Formula, Symmetry, Method, Remark, Result, experiment
wurtzite GaP, -, MACE-MPA-0 (machine-learned potential), -, atomic volume 21 Å³ per atom, GaP (F-43m): volume = 20.24 Å³/atom (diffraction)
In5P2AsBi2, Cm, PET-OMAD-S (machine-learned potential), without LO-TO splitting, highest-frequency Γ mode without LO–TO splitting 305 cm-1, -